{"formula": "BaPtCdSn2", "sg": "Imm2, No. 44", "xc": "HSE06", "mean atomic volume [Å^3/atom]": 26.8}
{"formula": "MoSeTe", "sg": "Pm, No. 6", "xc": "LAK", "remark": "doubtful", "conduction-band effective mass [m_0]": 0.66}
{"formula": "SrIn2PbCl6", "sg": "R3, No. 146", "xc": "PET-MAD-S 1.6 (machine-learned potential)", "softest optical mode frequency at q = 0 (negative if unstable) [cm⁻¹]": 30.40}
{"formula": "NaSr2LaS4", "sg": "P2/m, No. 10", "xc": "RS-DDH+SOC", "calculated lowest direct band-gap energy E_dir [eV]": 3.130}
{"formula": "RhBiS", "sg": "P213, No. 198", "xc": "PET-OMAD-S (machine-learned potential)", "polycrystalline longitudinal sound velocity [km/s]": 4.570, "vt (polycrystal) [km/s]": 2.496, "Debye temperature from elastic constants [K]": 310.3}
{"formula": "BaSi6N8O", "sg": "Imm2, No. 44", "case": "(001) in-plane biaxial strain of -3.6%", "xc": "r²SCAN", "softest optical mode frequency at q = 0 (negative if unstable) [cm⁻¹]": 82.88, "mean clamped-ion dielectric constant": 3.994, "mean long-wavelength refractive index": 1.998}
{"formula": "Cu7Ga", "sg": "Fm-3m, No. 225", "xc": "r²SCAN", "remark": "doubtful: the k-mesh, or the interpolation on it, may be too coarse", "DOS within ~0.2 eV of EF [states/eV per atom]": 0.239}
{"formula": "MgCu2Ga", "sg": "Fm-3m, No. 225", "xc": "r²SCAN", "single-crystal elastic constant C44 [GPa]": 75.29, "polycrystalline Poisson's ratio ν (Hill average)": 0.319, "polycrystalline longitudinal sound velocity [km/s]": 4.912, "vt (polycrystal) [km/s]": 2.531, "Debye temperature from elastic constants [K]": 352.4}
{"formula": "C40 CrSi2", "sg": "P6222", "case": "at 15 GPa", "xc": "r²SCAN", "unit-cell parameter a [Å]": 4.277, "cell parameter along the c axis [Å]": 6.201, "volumetric mass density [g/cm3]": 5.486, "mean NN distance [Å]": 2.407, "shortest center-to-vertex distance in the Si coordination polyhedron [Å]": 2.406, "distance from Si to its farthest first-shell neighbor [Å]": 2.473, "experiment": "CrSi2 (C40, P6222) at ambient pressure: density = 4910 kg/m³; CrSi2 (hexagonal, P6222) at ambient pressure: a = 4.442 Å"}
{"formula": "SnSi7", "sg": "Cm, No. 8", "xc": "r²SCAN0", "mean atomic volume [Å^3/atom]": 21.5}
{"formula": "Ti4Co7Ni", "sg": "P2/m, No. 10", "case": "at a pressure of 20 GPa", "xc": "PBEsol", "mean atomic volume [Å^3/atom]": 10.9}
{"formula": "TaNi2Sn", "sg": "Fm-3m, No. 225", "xc": "PBEsol+DMFT", "calculated band gap [eV]": 0.00}
{"formula": "CdGaSbTe", "sg": "R3m, No. 160", "case": "(0001) in-plane biaxial strain of +1.5%", "xc": "LDA", "softest optical mode frequency at q = 0 (negative if unstable) [cm⁻¹]": 34.71}
{"formula": "rock-salt ZnS", "sg": "Fm-3m, No. 225", "xc": "r²SCAN", "mean atomic volume [Å^3/atom]": 16.2, "experiment": "ZnS (8-layer polytype, P63mc): volume = 19.71 Å³/atom (diffraction)"}
{"formula": "CaMg5Se6", "sg": "C2/m", "xc": "HSE06", "calculated band gap [eV]": 3.03}
{"formula": "La3AuZn2", "sg": "P4/mmm, No. 123", "xc": "HSE06", "softest optical mode frequency at q = 0 (negative if unstable) [cm⁻¹]": 52.62}
{"formula": "TaZnSi2", "sg": "P4/mmm, No. 123", "xc": "MS1", "calculated band gap [eV]": 0.00}
{"formula": "CaAuSb", "sg": "P63mc", "xc": "HSE06", "bulk modulus B [GPa]": 46}
{"formula": "Pd3MgIn2", "sg": "P-3m1, No. 164", "xc": "HSE06", "calculated band gap [eV]": 0.00}
{"formula": "HfZr4", "sg": "Immm, No. 71", "case": "(010) in-plane biaxial strain of -1%", "xc": "r²SCAN+SOC", "mean atomic volume [Å^3/atom]": 22.6}
{"formula": "Pt4Zn", "sg": "I4/m, No. 87", "xc": "PBEsol", "softest optical mode frequency at q = 0 (negative if unstable) [cm⁻¹]": 91.69}
{"formula": "SrCaSn3O8", "sg": "Cm", "xc": "r²SCAN", "mean atomic volume [Å^3/atom]": 14.4}
{"formula": "Nb2S", "sg": "P4/nmm, No. 129", "xc": "SCAN+rVV10", "DOS within ~0.2 eV of EF [states/eV per atom]": 0.617}
{"formula": "AgCu2PS4", "sg": "Pmn21, No. 31", "case": "(001) in-plane biaxial strain of -1.6%", "xc": "PBEsol", "mean atomic volume [Å^3/atom]": 17.6}
{"formula": "Cu2PbTe3", "sg": "Imm2, No. 44", "xc": "LDA", "mean atomic volume [Å^3/atom]": 28.3}
{"formula": "K2Na2Cd4Bi3As", "sg": "I4mm, No. 107", "xc": "LAK", "remark": "doubtful: it includes the strain energy of another functional's geometry", "KNaCd2Bi2–KNaCd2As2 mixing energy (P4mm endmembers as reference) [meV per atom]": 18.18}
{"formula": "Ti2Se", "sg": "P63/mmc, No. 194", "xc": "mBEEF", "DOS within ~0.2 eV of EF [states/eV per atom]": 0.697}
{"formula": "LuRhAu2", "sg": "P4/mmm", "xc": "PBEsol", "softest optical mode frequency at q = 0 (negative if unstable) [cm⁻¹]": 99.52}
{"formula": "K3NaMoWO8", "sg": "P3m1, No. 156", "case": "+1% uniaxial strain parallel to [11-20]", "xc": "PBEsol", "remark": "doubtful: the cells may differ in a second way, such as a distortion that only some of them made, so their differences needn't come from the stated change", "softest optical mode frequency at q = 0 (negative if unstable) [cm⁻¹]": -26.90}
{"formula": "Hg3Zn4S7", "sg": "I-4m2", "xc": "Stillinger-Weber (force field)", "GH [GPa]": 21.97, "E_Hill [GPa]": 60.21, "single-crystal elastic constant C11 [GPa]": 123.2, "single-crystal elastic constant C12 [GPa]": 52.70, "single-crystal elastic constant C13 [GPa]": 61.73, "single-crystal elastic constant C33 [GPa]": 99.86}
{"formula": "YScS3", "sg": "C2/m", "xc": "r²SCAN+rVV10", "remark": "doubtful", "conduction-band effective mass [m_0]": 0.72}
{"formula": "Sb2ScAlO6", "sg": "R3m, No. 160", "xc": "PBEsol", "mean atomic volume [Å^3/atom]": 12.8}